DFT results

crystal  symmetry  functional  calculated E_gap [eV]  experiment
tetragonal Tl2CdSe2  P-4m2, no. 115  r2SCAN+rVV10  0.43  -
NaLiTa2O4  R3m  r2SCAN  1.96  -
full-Heusler Li2CaSn  -  HSE06  0.06  -
tetragonal K3Nb(O2)4  I-42m, no. 121  DD-r2SCANH with spin-orbit coupling  7.01  -
trigonal Tl2Ac2CdSe5  P3m1, no. 156  HSE06  1.76  -
rhombohedral RbCdScTe3  R-3m, no. 166  HSE06  1.73  -
bowieite (Rh2S3)  -  r2SCAN  0.46  band gap 0.8 eV (orthorhombic, thermal gap)
tetragonal LiInI  P4/nmm, no. 129  r2SCAN+rVV10  0.00  -
monoclinic GeOs2AsS2  Cm, no. 8  r2SCAN  0.53  -
cubic NaTl2ScF6  Fm-3m, no. 225  evGW0  7.58  -
trigonal CdBr2  P-3m1, no. 164  r2SCAN+rVV10  3.45  CdBr2 (R-3m): band gap 4.5 eV
LaBiTa2O8  C2  HSE06  4.71  -
monoclinic Li2Te2O5  P21/c, no. 14  r2SCAN+rVV10  3.55  -
monoclinic SnWO4  Cc, no. 9  DD-r2SCANH with spin-orbit coupling  1.96  SnWO4 (β, P213): optical gap 2.91 eV (powder, microcubes)
orthorhombic AgICl4  Ibam, no. 72  r2SCAN+D4  1.36  -
tetragonal Bi3O2S2Cl  I4mm, no. 107  evGW0  1.15  -
monoclinic Tl2CO3  C2/m, no. 12  HSE06  4.31  -
hexagonal YCuTe2  P63mc, no. 186  HSE06  1.27  YCuTe2 (low-temperature trigonal, P-3m1): band gap 0.6 eV (ceramic)
MoO3  Pc  HSE06  3.67  MoO3 (orthorhombic layered, Pnma): band gap 3.0 eV
orthorhombic LiCa2CuP2  Pnma, no. 62  DD-RSH-CAM with spin-orbit coupling  1.47  -
rhombohedral Na3AuCd2S2  R-3m, no. 166  PBE  0.00  -
orthorhombic ordered Cs0.5Rb0.5Br2.5Cl0.5  Pmn21, no. 31  G0W0 with spin-orbit coupling  4.60  -
Hg3O2Cl2  I213  r2SCAN  1.50  -
TiP2Se2S4  Fdd2  HSE06  2.15  -
In2Te3S2  Cmc21  r2SCAN+rVV10  1.05  -
CdSc2Se4  Fd-3m  HSE06  1.36  -
cubic ordered Ba0.5Sr0.5Hf0.5Zr0.5O3  F-43m, no. 216  HSE06  5.01  -
AgScO2  P63/mmc  HSE06  3.55  AgScO2 (R-3m): optical gap 3.8 eV (powder, diffuse reflectance)
trigonal Li2CaTiO4  P3121, no. 152  r2SCAN  5.13  -
tetragonal CaTh3As4  P4/mmm, no. 123  r2SCAN  0.00  -
Th3CTe  Cmcm  r2SCAN  0.00  -
rhombohedral CaHgO2  R-3m, no. 166  an optimally tuned hybrid with spin-orbit coupling  4.54  -